First-principles data

CaLaY3Si3O13 (P63, hexagonal) by DFT-r2SCAN -> volume per atom 12.5 Å^3/atom
Ca3Al2P4 (C2/c, monoclinic) by DFT-r2SCAN -> volume per atom 22.3 Å^3/atom
elpasolite Cs2NaLaCl6 by DFT-r2SCAN -> volume per atom 33.2 Å^3/atom
Cs4PbMnS4 (I222, orthorhombic) by DFT-PBE -> volume per atom 37.3 Å^3/atom
FeMoO3 (P-1) by r2SCAN+U -> volume per atom 11.3 Å^3/atom
LiLaMo2O8 (C2) by DFT-r2SCAN -> volume per atom 13.6 Å^3/atom
Ba3UO6 (R-3, rhombohedral) by DFT-PBE -> volume per atom 20.5 Å^3/atom
Sc5Fe2Sb (I4/mcm) by DFT-PBE -> volume per atom 20.6 Å^3/atom
CrMnAs2 (P-3m1, trigonal) by DFT-r2SCAN -> volume per atom 17.4 Å^3/atom
Co3Fe9O16 (P2, monoclinic) by r2SCAN+U -> volume per atom 10.6 Å^3/atom
Lu3Pt2AuIn3 (P-62m, hexagonal), without spin polarization by DFT-r2SCAN -> volume per atom 21.0 Å^3/atom
Gd2MgTe4 (Fd-3m) by DFT-r2SCAN -> volume per atom 35.9 Å^3/atom
LiTlO2 (R-3m, rhombohedral) by r2SCAN+rVV10 -> volume per atom 11.7 Å^3/atom
CsSO3F (Ima2, orthorhombic) by DFT-HSE06 -> volume per atom 19.6 Å^3/atom
LiNi3O3F (P4/mmm, tetragonal) by r2SCAN+U -> volume per atom 9.0 Å^3/atom
AgCuO2 (Pmna, orthorhombic) by DFT-PBE -> volume per atom 13.0 Å^3/atom; vs expt.: AgCuO2 (R-3m): volume = 12.39 Å³/atom (diffraction)
RbVF3 (P63/mmc) by r2SCAN+U -> volume per atom 15.5 Å^3/atom; vs expt.: RbVF3 (Pm-3m): volume = 14.63 Å³/atom (diffraction)
double perovskite Sr2MgMoO6 (I4/m, tetragonal) by r2SCANh -> volume per atom 12.2 Å^3/atom; vs expt.: Sr2MgMoO6 (P-1): volume = 12.27 Å³/atom (diffraction)
Se6Br3Cl (P1, triclinic) by r2SCAN+D4 -> volume per atom 29.3 Å^3/atom
Ag2NiMnO4 (P2/m, monoclinic) by r2SCAN+U -> volume per atom 11.8 Å^3/atom
Tl2MnPdF6 (P4/mmm) by DFT-HSE06 -> volume per atom 15.9 Å^3/atom
AcCl2F (C2/m, monoclinic) by optB86b-vdW -> volume per atom 23.3 Å^3/atom
RaHfN2 (P4/nmm, tetragonal) by DFT-r2SCAN -> volume per atom 18.7 Å^3/atom
LaPdPb (P-62m, hexagonal) by DFT-PBE -> volume per atom 25.5 Å^3/atom